{"compound": "gaspéite (NiCO3)", "system": "-0.5% biaxial strain in the (0001) plane", "method": "DFT (r2SCAN)", "volume per atom [A^3/atom]": 8.9, "experimental value": "unstrained NiCO3 (R-3c): volume 9.05 Å³/atom (diffraction)"}